Calculated properties

Formula; Space group; Case; Method; Remark; Result; experiment
Ag2Se; Fm-3m; under biaxial strain of +2.4% in the (001) plane, other dimensions fixed; r2SCAN meta-GGA; -; "energy relative to the unstrained structure 9.453 meV/atom; ⟨σ∥⟩ (tension positive) 2.743 GPa"; -
GeO2; P63/mmc; -; PET-OMat-S (machine-learned potential); -; V/N 21.2 Å³ per atom; GeO2 (P42/mnm): volume 9.26 Å³/atom (diffraction)
NiAs-type TiAs; -; -; DFT-LDA; -; V/N 16.8 Å³ per atom; -
SrSnTi2O6; Amm2; -; MACE-MPA-0 (machine-learned potential); -; wavenumber of the lowest-lying optical phonon at the Brillouin zone centre (negative if imaginary) -59.52 cm^-1; -
alpha-WC; -; -; DFT (PBE); -; ΔHf -0.21 eV/atom; formation enthalpy -40.1 kJ/mol (at 298 K, by combustion calorimetry)
Ta2O5; Pmm2; -; DFT (PBEsol); -; V/N 12.4 Å³ per atom; Ta2O5 (Pmmm): volume 12.73 Å³/atom (diffraction)
Pb2ZrTiO6; Pmm2; -2% uniaxial strain along [001]; DFT (PBE); -; "energy relative to the unstrained structure 0.564 meV/atom; uniaxial stress (tension positive) -0.541 GPa"; -
alpha-Si3N4; -; -; HSE06@PBE; -; calculated direct gap Eg,dir 6.198 eV; optical gap 5.6 eV (powder, diffuse reflectance edge)
Hf2ZrTiO8; P-42m; [100] axis strained uniaxially by +1.5%; DFT (PBEsol); -; "energy relative to the unstrained structure 2.173 meV/atom; uniaxial stress (tension positive) 4.484 GPa"; -
Bi3SbSe6; R-3m; -; MACE-MPA-0+D3(BJ) (machine-learned potential); without LO-TO splitting; top zone-centre optical mode 195 cm^-1; -
SrCaCo2O5; Pmmm; (001) in-plane biaxial strain of -1.6%; MACE-MPA-0 (machine-learned potential); -; "energy relative to the unstrained structure 4.928 meV/atom; ⟨σ∥⟩ (tension positive) -4.054 GPa"; -
La2MnCoO6; R-3; -; PET-OMat-S (machine-learned potential); -; elastic stiffness coefficient c44 59.41 GPa; -